compound & symmetry & system & theory & remark & result & expt. \\
\hline
Ni$_8$Fe$_8$Ta$_6$Ge$_7$ & Fm$\bar{3}$m & - & DFT (PBE) & - & magnetic moment per atom 0.00 μ_B/atom & - \\
SnSb & P4/mmm & - & DFT (PBE) & without LO-TO splitting & top zone-centre optical mode 116 1/cm & - \\
ordered inverse spinel TiMg$_2$O$_4$ & - & - & PBE0 & - & theoretical lowest direct bandgap 5.991 eV & - \\
ordered AlP$_{0.75}$As$_{0.25}$ & I$\bar{4}$2m & - & DFT (PBEsol) & - & lowest Γ-point phonon frequency excluding acoustic modes (imaginary reported as negative) 119.6 1/cm; mean high-frequency relative permittivity 8.620; long-wavelength refractive index n$_∞$ averaged over polarisation directions 2.936 & - \\
CrMoB$_8$ & C2/m & at 9 GPa & DFT (PBE) & - & longest center-to-vertex distance in the Mo coordination polyhedron 2.289 Å; change in cell volume -3.100 % & - \\
Co$_2$CuO$_2$S$_2$ & Imma & +1% uniaxial strain along [001] & PBE+U & doubtful & average DOS within approximately ±0.4 eV of the Fermi level 0.379 states/eV per atom & - \\
Ba2ZrSnO6 & P4/mmm & - & DFT (PBEsol) & - & theoretical lowest direct bandgap 2.616 eV & BaZr0.5Sn0.5O3 (alloy, Pm-3m): band gap = 4.2 eV (UV-vis diffuse reflectance at room temperature) \\
NbBiBa$_2$O$_6$ & P4/mmm & on the lattice of Sr2BiNbO6 & DFT-LDA & - & average DOS within approximately ±0.2 eV of the Fermi level 0.126 states/eV per atom & - \\
Al$_2$PtRh & P4/mmm & - & r2SCAN meta-GGA & - & crystallographic density D$_x$ 10.58 g cm⁻³; average nearest-neighbour interatomic distance 2.611 Å; a-axis length 3.093 Å; unit-cell parameter c 5.775 Å; mean bond length between the Pt site and its 8 nearest neighbours 2.640 Å & - \\
ordered Ge$_{0.0625}$Si$_{0.9375}$ & Amm2 & - & GFN1-xTB (tight binding) & - & volume 22.1 A^3/atom & - \\
LiCd & P-6m2 & - & PBE+D3(BJ) & - & average DOS within approximately ±0.2 eV of the Fermi level 0.415 states/eV per atom; average Fermi velocity 9.483 10⁵ m/s & - \\
PtHfSe$_2$Te$_2$ & P2/m & at 1.5 GPa & DFT (PBEsol) & - & volume 23.3 A^3/atom & - \\
15R-SiC & - & -0.5% biaxial strain in the (0001) plane & AM05 & - & m$_e$* 0.35 mₑ & unstrained SiC (15R, R3m): electron mass = 1 m_e \\
PbTaS$_2$ & P6$_3$/mmc & -2.4% biaxial strain in the (0001) plane & DFT (PBE) & - & strain component in the direction normal to (0001) 0.738 % & - \\
AlB3N3P & Cm & +3% biaxial strain in the (001) plane, other dimensions held & DFT (PBEsol) & doubtful & harmonic mean of the directional hole effective masses 0.415 mₑ & - \\
GaInAsSb & P3m1 & +4.5% shear strain between [0001] and [1-100] & DFT-LDA & without LO-TO splitting & top zone-centre optical mode 245 1/cm & - \\
rhombohedral Sb & R-3m & -0.5% biaxial strain in the (0001) plane & revPBE+D3(BJ) & doubtful & average DOS within approximately ±0.2 eV of the Fermi level 0.115 states/eV per atom & - \\
Si$_8$C$_7$Ge & Pm & -1.2% uniaxial strain along [001] & DFT (PBE) & - & volume 11.5 A^3/atom & - \\
Cu6SnMoS8 & Pm & +0.5% biaxial strain in the (001) plane & DFT (PBEsol) & - & a-axis length 6.210 Å; lattice parameter b 7.491 Å; unit-cell parameter c 6.350 Å; crystallographic density D$_x$ 4.792 g cm⁻³; average nearest-neighbour interatomic distance 2.269 Å; shortest center-to-vertex distance in the Sn coordination polyhedron 2.425 Å & unstrained Cu6SnMoS8 (hemusite): density = 4.47 g/cm³ \\
marcasite-type OsP$_2$ & - & - & PET-MAD-S 1.6 (machine-learned potential) & - & ΔH$_f$ -0.62 eV/atom & formation enthalpy = -31.5 kcal/mol (298 K) \\
rock-salt GaN & - & - & WC & - & ν$_{VRH}$ 0.222; longitudinal wave velocity of the polycrystalline aggregate 7.956 km/s; shear sound speed (polycrystalline) 4.756 km/s; Θ$_D$ (elastic) 736.5 K & GaN (P63mc): Poisson's ratio = 0.18 (single crystal, 298 K), longitudinal speed of sound = 7.8 km/s (from the single-crystal elastic constants), transverse speed of sound = 4.44 km/s (from the single-crystal elastic constants), Debye temperature = 600 K (298 K) \\
AgCuK$_4$P$_2$ & C2/m & +1.5% biaxial strain in the (100) plane & DFT (PBEsol) & - & volume 26.8 A^3/atom & - \\
hexagonal VSi$_2$ & - & - & r2SCAN meta-GGA & - & volume 12.5 A^3/atom & volume = 12.82 Å³/atom (diffraction) \\
Sn$_2$Pb$_2$Ag & Ccc2 & - & PET-OMAD-S (machine-learned potential) & without LO-TO splitting & top zone-centre optical mode 133 1/cm & - \\